First-principles data

## T-yttrium orthoniobate, at p = 6 GPa
TM results
calculated smallest direct gap: 4.186 eV
lab value: YNbO4 (C2/c) at ambient pressure: band gap = 4.1 eV (powder, absorption edge and luminescence excitation)

## Cu2SnTe3 [Imm2]
HISS results
remark: doubtful
calculated smallest direct gap: 0.616 eV

## Mg2SiS4 [P-3m1]
HSE results
calculated smallest direct gap: 3.360 eV

## Zn4SeSTe2 [Aem2]
HSE results
calculated smallest direct gap: 2.168 eV

## Al3N2P [Cmc21], on the lattice of Ga3N2P
HSE12s results
calculated smallest direct gap: 3.655 eV

## Ba2SrAl2As4 [C2/m]
HSE results
calculated smallest direct gap: 0.745 eV

## LiYO2 [P4/nmm], on the lattice of LiBiO2
DD-RSH-CAM results
calculated smallest direct gap: 4.711 eV
median energy of the optical transitions: 11.51 eV

## Hf2Pt2S3Se5 [P3m1], -2% [1-100] uniaxial strain
rev-vdW-DF2 results
remark: doubtful: the gap is so narrow that the bands may be crossed or inverted
calculated smallest direct gap: 0.878 eV